First-principles data

ZrSi2-type hafnium digermanide, [001] axis strained uniaxially by +1% by PBEsol -> volume 17.4 Å³ per atom [measured: unstrained HfGe2 (Cmcm): volume = 18.03 Å³/atom (diffraction)]
In4Al8Fe9 in No. 1 by r²SCAN -> volume 14.8 Å³ per atom
RuIr in No. 164 by r²SCAN -> volume 13.9 Å³ per atom
MnFe2Al3 in Cmmm by PBEsol -> volume 12.0 Å³ per atom